Calculated properties

r²SCAN+rVV10 predicts that trigonal SnReSe4 (P-3m1) has a net magnetization of 0.42 μ_B/atom.
GGA-PBEsol predicts that monoclinic Hf2VN3 (P2/m) has a net magnetization of 0.22 μ_B/atom.
GGA-PBE predicts that hexagonal Co4InGe (P-6m2) has a net magnetization of 0.64 μ_B/atom.
GGA-PBE gives Ruddlesden–Popper Sr3Ru2O7 (I4/mmm) a net magnetization of 0.33 μ_B/atom.
AM05 gives YMn3V3Ge6 (P6mm) (on the lattice of YMn3Nb3Ge6) a net magnetization of 0.50 μ_B/atom.
PBE+U predicts that monoclinic CsNi2P6O18 (C2/m) has a net magnetization of 0.11 μ_B/atom.
GGA-PBEsol predicts that orthorhombic VNbO4 (Cmmm) (+1.2% biaxial strain parallel to (001)) has a net magnetization of 0.30 μ_B/atom.
Experiment gives La2MnNiO6 (double perovskite, P21/c) a saturation moment per atom of 0.496 μB (ceramic, low temperature). GGA-PBEsol predicts that La2MnNiO6 (Fm-3m) has a net magnetization of 0.50 μ_B/atom.
revPBE gives orthorhombic FeCoNi2 (Pmma) a net magnetization of 1.43 μ_B/atom.
In experiments on unstrained Fe0.5Ni0.5 (alloy, Fm-3m), the saturation moment per atom is 1.69 μB (experimental value quoted from Swartzendruber et al.). GGA-PBE predicts that rhombohedral NiFe (R-3m) (+1.5% biaxial strain parallel to (0001)) has a net magnetization of 1.58 μ_B/atom.
GGA-PBE gives monoclinic MnFeCo2Ni4 (C2/m) a net magnetization of 1.32 μ_B/atom.
PBE+U gives cubic Gd3Cu3Bi4 (I-43d) a net magnetization of 0.00 μ_B/atom.
GGA-PBEsol predicts that orthorhombic HfCoNiSi2 (F222) (I-4m2 configuration) has a net magnetization of 0.03 μ_B/atom.
SCAN gives WNbCrN3 (R32) a net magnetization of 0.31 μ_B/atom.
rSCAN gives MgFeF4 (Cmmm) (-2.25% uniaxial strain along [001]) a net magnetization of 0.67 μ_B/atom.
GGA-PBEsol gives tetragonal NbMnN (I41md) (+2% biaxial strain parallel to (001)) a net magnetization of 0.00 μ_B/atom.